crystal; symmetry; case; functional; V/N [Å^3/atom]; observed
ordered Cu2Cd0.9375Zn0.0625O4; No. 82; -; r2SCAN+U; 10.6; -
Cd24Hg7PbSe32; No. 215; -; r2SCAN+rVV10; 28.8; -
Zn5Y2Si; No. 63; -; r2SCAN+rVV10; 17.9; -
ZrPbO4; No. 13; -; PBEsol; 13.1; -
V3TiO9; No. 9; -; r2SCAN+U; 15.4; -
RuNb4Ta4; No. 139; -; r2SCAN+rVV10; 17.2; -
CdCu2SiSe4; No. 121; -; r2SCAN; 22.4; -
MgAlSi; Pnma; -; r2SCAN; 17.5; -
ScGeO3; No. 162; -; r2SCAN; 14.0; -
Y8Cl; No. 164; no spin; r2SCAN; 31.5; -
Mo3Cs2O10; No. 15; -; r2SCAN+U; 19.6; -
HgCu2GeTeSe3; No. 8; -; r2SCAN; 24.5; -
MnZrSi; No. 62; -; r2SCAN; 16.2; -
wurtzite-stannite SnMgCu2S4; -; -; r2SCAN; 20.6; -
ordered In0.75Ga0.25Sb; No. 121; -; r2SCAN+rVV10; 33.0; -
U3KO9; No. 191; -; r2SCAN; 17.9; -
Cu3TlS3; No. 223; -; r2SCAN; 19.1; -
ordered Hf0.5Zr0.5AuGa; No. 187; -; r2SCAN+rVV10; 18.1; -
BeCu2Cl4; No. 121; -; r2SCAN; 20.0; -
In3Te2Se2; No. 164; -; r2SCAN+rVV10; 31.6; -
MnHg2Br6; No. 162; -; r2SCAN+rVV10; 28.5; -
ZnTiZrN; No. 63; -; r2SCAN; 14.3; -
GaN5O14; No. 5; -; r2SCAN+rVV10; 12.1; volume 12.78 Å³/atom (173 K, diffraction)
Mg2K2Si2O7; No. 162; -; r2SCAN; 11.3; -
IrYbSb; No. 62; -; r2SCAN; 21.0; -
BiAg2Tb5; No. 140; -; r2SCAN; 27.4; -
RbKAg2; Cmcm; -; r2SCAN+rVV10; 43.2; -
SrCdBi2; P4/nmm; -; r2SCAN+rVV10; 31.0; -
Ag8IrV7F48; P-1; -; r2SCAN; 14.0; -
Ca2Pd2Ga; Fdd2; -; r2SCAN; 21.6; -
Sn7Be16VGe8As32; No. 81; -; r2SCANh; 20.9; -
AlTaOs2; No. 225; -; r2SCAN; 14.8; -